Simulation summary

Experimentally, unstrained AlPO4 (phase not stated) has an optical gap of 8.1 eV. We ran PBE+D3(BJ) on AlPO4 [P3121] (on the lattice of AlAsO4) and found that its computed band gap is 5.5 eV.
We ran SevenNet-0 (machine-learned potential) on ordered Ta0.5Nb0.5O2 [Cmmm] (at 4 GPa) and found that its volume per atom is 12 A^3/atom.
When Fe1 S1 Se1 [Pmn21] (+1.2% biaxial strain in the (100) plane) is calculated with PET-OMAD-S (machine-learned potential), the volume per atom is 15 A^3/atom.
Experimentally, Sb (R-3m) has a highest zone-centre phonon of 149.8 cm⁻¹ (A7 (Sb-I), 300 K, Raman spectroscopy). When rhombohedral Sb [R-3m] is calculated with DFT (r2SCAN) (remark: without LO-TO splitting), the maximum zone-center phonon frequency (no LO-TO splitting) is 157 cm⁻¹.
When Cl6 Rb2 Sc1 Tl1 [Fm-3m] is calculated with PET-OMAD-S (machine-learned potential), the enthalpy of formation is -1.9 eV atom⁻¹.
Measurements on Mn3 Pt1 (Pm-3m) find a volume of 14.08 Å³/atom (diffraction). We ran SevenNet-0 (machine-learned potential) on Mn3 Pt1 [P-4m2] (remark: doubtful) and found that its volume per atom is 13 A^3/atom.
When Ag5 Sr1 (P6/mmm) is measured, the volume is 21.47 Å³/atom (diffraction). When Ag5 Sr1 [P6/mmm] is calculated with DFT (PBEsol), the volume per atom is 21 A^3/atom.
When TiTaC2 [R-3m] is calculated with DFT (PBE), the N(E) within ~0.2 eV of EF is 0.300 states/eV per atom and the mean Fermi velocity ⟨vF⟩ is 6.677 10⁵ m/s.
When an atomically thin sheet of Nb1 Se2 is calculated with hybrid DFT (HSE06), the computed band gap is 0.0 eV.
We ran r2SCAN+rVV10 on CoPdSn4 [P4/mmm] and found that its N(E) within ~0.2 eV of EF is 0.372 states/eV per atom.
When 2H-MoTe2 [P63/mmc] (+1.5% uniaxial strain along [11-20], other dimensions held) is calculated with r2SCAN+rVV10, the mean nearest-neighbor separation is 2.723 angstrom, the minimum distance from Te to its nearest neighbors is 2.723 angstrom and the maximum distance from Te to its first-shell neighbors is 2.733 angstrom.
We ran DFT (PBE) on Ag1 Pd1 Sn8 [C222] (remark: doubtful: it includes the strain energy of another functional's geometry) and found that its enthalpy of formation is -0.1 eV atom⁻¹.